Simulation summary

1. orthorhombic MoO₃: PBE (remark: it relaxed far from the starting structure) lattice constant a 16.795 Å, lattice constant b 3.680 Å, lattice constant c 3.940 Å [measured: a = 3.962, b = 13.86, c = 3.697 Å (alpha, orthorhombic layered, powder, Pbnm setting, diffraction, on the paper's own axes)]
2. NiAs-type MnAs: r2SCANh energy of formation -0.46 eV per atom [measured: formation enthalpy -14 kcal/mol (298 K)]
3. As2 Cd4 I3 [Pa-3]: B3LYP volume 34.1 Å³ per atom [measured: volume 30.46 Å³/atom (diffraction)]
4. B2 IrAl [Pm-3m]: PBE volume 13.7 Å³ per atom